Compound  Symmetry  Theory  Result  experiment
Li2Ag5In  P4/mmm  r²SCAN  volume per atom 17.1 A^3/atom  -
Al2BaF8  I4/mmm, No. 139  HSE06  calculated minimum direct energy gap 9.37 eV  -
Zr2Se3  R3m  r2SCAN+D4  lowest principal plasma energy 1.10 eV; localised surface plasmon Q factor (−ε_1/ε_2) for 633 nm light 0.00; reflectance at 633 nm 37 %; total solar absorptance of a smooth, flat surface 67 %  -
Sr2SiP4  I-42d  HSE06  calculated minimum direct energy gap 1.54 eV  -
CoGeTc6  Pmm2, No. 25  a learned potential, which relaxed it where DFT didn't  MLFF-relaxed volume 13.63 A^3/atom; formation energy of the structure optimised solely with a machine-learnt potential -0.034 eV/atom; E_hull (ML potential only, no DFT relaxation) 35 meV per atom  -
Bi2ILaO4  P4/mmm, No. 123  r2SCAN+rVV10  volume per atom 19.3 A^3/atom  volume 19.32 Å³/atom (diffraction)
Na2Au3Sn  R-3m  r²SCAN  ω_log (r2SCAN) 7.3 meV; r2SCAN London penetration depth λ_L in the clean limit 40 nm; r2SCAN superconducting coherence length in the clean limit 3807 nm; electron–phonon coupling constant times mean square phonon energy in r2SCAN 40 meV²  -
CsKO3Te  P-3m1, No. 164  an independent-particle absorption spectrum (r2SCAN, shifted to HSE06's gap)  ε_∞ (IPA) 3.04; reciprocal dispersive power 29.9; polarization anisotropy of the absorption onset 0.10 eV; absorption coefficient at 240 nm 23.77 per μm; calculated absorption onset relative to the band gap 0.16 eV  -